rigid-ion Morse (force field) predicts that ordered Ba0.5Sr0.5ZrO3 (Amm2) (remark: doubtful) has a bulk modulus of 181 GPa.
PET-OMat-S+D3(BJ) (machine-learned potential) predicts that HLuO2 (Pa-3) has a bulk modulus of 163 GPa.
PBE gives wurtzite aluminum arsenide (P6_3mc) a bulk modulus of 67 GPa. Experimentally, AlAs (zincblende, F-43m) has a bulk modulus of 74 GPa.
PET-MAD-S 1.6 (machine-learned potential) gives LuAgAs4O12 (P-1) a bulk modulus of 43 GPa.
EAM (force field) predicts that Co2NiAg (I4/mmm) has a bulk modulus of 147 GPa.
PET-OMat-S (machine-learned potential) predicts that Li2CuIn (Fm-3m) has a bulk modulus of 41 GPa.
PBE predicts that ordered Mg0.5Hg0.5Se0.5Te0.5 (Pmm2) (fixed CdHgSeTe cell) has a bulk modulus of 31 GPa.
r²SCAN gives rock-salt nickel(II) oxide (remark: not the ground state; doubtful) a bulk modulus of 216 GPa. In the lab, NiO (Fm-3m) shows a bulk modulus of 191 GPa.
PET-MAD-S 1.6 (machine-learned potential) predicts that InAl2BAs4 (R3m) has a bulk modulus of 71 GPa.
EAM (force field) predicts that Al (Fm-3m) has a bulk modulus of 78 GPa. When Al (Fm-3m) is measured, the bulk modulus is 75.2 GPa.
PBEsol gives ZrSn3Se8 (R-3m) (on the lattice of ZrSn3S8) a bulk modulus of 58 GPa.
PBEsol gives SnSi2Ge3 (I-4m2) a bulk modulus of 70 GPa.
PBE predicts that CuY (Pm-3m) has a bulk modulus of 70 GPa. Experiment gives CuY (Pm-3m) a bulk modulus of 70.1 GPa (single crystal, from measured single-crystal elastic constants).
MACE-MPA-0 (machine-learned potential) predicts that Li4Cu4PAs3 (Amm2) has a bulk modulus of 54 GPa.
PBEsol gives cubic gallium nitride a bulk modulus of 188 GPa. Experimentally, GaN (hexagonal) has a bulk modulus of 210 GPa (derived from measured elastic constants, Brillouin scattering).
PET-MAD-S 1.6 (machine-learned potential) predicts that TaHf2Si3C6 (P3m1) has a bulk modulus of 186 GPa.